In3BSbPAs2 (space group Cm); HISS; average volume per atom 25 Å3/atom
chalcopyrite MgSiP2, under uniaxial strain of +2% in the [110] direction, other dimensions fixed; DFT-r2SCAN; minimum optical phonon frequency ω_min at the Γ point (imaginary modes negative) 135.6 cm^-1; mean clamped-ion dielectric constant 7.745; directionally averaged long-wavelength refractive index 2.783 [lab value: unstrained MgSiP2 (I-42d): electronic permittivity = 7.423 (single crystal, in the basal plane, ellipsometry)]
SbGa3Se4TeS (space group Cm); DFT-HSE06 (remark: doubtful: the cell and its end members may not have kept one structure); mixing energy relative to SbGa3Se4Te2 and SbGa3Se4S2 in the Cm structure 23.26 meV/atom
Cd6S2Se3Te (space group P3m1); PBE0; calculated lowest direct bandgap 1.486 eV
CuInBi (space group P63mc); MS-B86bl; calculated VBM–CBM gap 0.0 eV
Ta5Re (space group P4/mmm); r2SCAN+rVV10; DOS near EF (about ±0.2 eV) 0.781 states/eV per atom
Ga4AsBi3 (space group R3m); DFT-r2SCAN; E_f -0.1 eV/atom
InGaAl2Sb2As2 (space group Cm); DFT (LDA); E_f -0.2 eV/atom
ScZrTi2Sb2 (space group I4mm); DFT-PBEsol; minimum optical phonon frequency ω_min at the Γ point (imaginary modes negative) 97.75 cm^-1
Ba2TaSnO6 (space group P4/mmm); MACE-MPA-0 (machine-learned potential); second-order elastic constant C44 66.91 GPa; Voigt-Reuss-Hill Poisson ratio ν_VRH 0.210; speed of sound (longitudinal, polycrystalline) 5.131 km s⁻¹; transverse acoustic velocity vT in polycrystalline form 3.109 km s⁻¹; Debye temperature from elastic constants 414.4 K
Al2In2PAs3 (space group C2/m), +3.6% biaxial strain in (001), no Poisson relaxation; DFT-HSE06; DOS near EF (about ±0.2 eV) 0.319 states/eV per atom; strain energy 27.63 meV/atom; average of the two in-plane principal stresses (tension taken as positive) 5.541 GPa
ZnHfO3 (space group R3c), +1.5% uniaxial strain along [1-100]; HISS; calculated lowest direct bandgap 6.288 eV
MgHg2Zn2Se5 (space group I-4m2); PET-MAD-S 1.6 (machine-learned potential); VRH shear modulus G 19.88 GPa; E_Hill 52.93 GPa; second-order elastic constant C11 82.85 GPa; second-order elastic constant C12 27.03 GPa; second-order elastic constant C13 44.57 GPa; second-order elastic constant C33 72.28 GPa
Zn2Ge2Bi3As (space group C2); DFT-r2SCAN; average volume per atom 29 Å3/atom
SiGe3O8 (space group P-4), (001) in-plane biaxial strain of +2.4%; DFT-HSE06; average volume per atom 17 Å3/atom
Ca2AuPd (space group Fm-3m); DFT-PBEsol (remark: without LO-TO splitting); highest phonon wavenumber at q = 0 (without LO–TO splitting) 215 cm^-1
TiTaGe (space group P4/nmm); HISS; average volume per atom 17 Å3/atom
Ba2TcH7 (space group Cm); DFT-PBEsol; minimum optical phonon frequency ω_min at the Γ point (imaginary modes negative) 61.13 cm^-1
Ti4InC2As (space group P-6m2); DFT-PBEsol (remark: without LO-TO splitting); highest phonon wavenumber at q = 0 (without LO–TO splitting) 631 cm^-1
CdZn2Se3 (space group P3m1), at 4.5 GPa; HISS (remark: without LO-TO splitting); highest phonon wavenumber at q = 0 (without LO–TO splitting) 255 cm^-1
B1 YN, +1.2% shear, axes [001] and [110]; rVV10; strain energy 0.822 meV/atom; shearing stress 1.471 GPa
ScAlN2 (space group Amm2); DFT-r2SCAN; E_f -1.7 eV/atom
HfNbGe2 (space group Imm2); DFT (LDA); DOS near EF (about ±0.2 eV) 0.906 states/eV per atom; Fermi velocity averaged over the Fermi surface 2.622 10⁵ m/s
Mg2SbN (space group R-3m), at the lattice parameters of Mg2BiN; DFT (LDA); DOS near EF (about ±0.2 eV) 0.139 states/eV per atom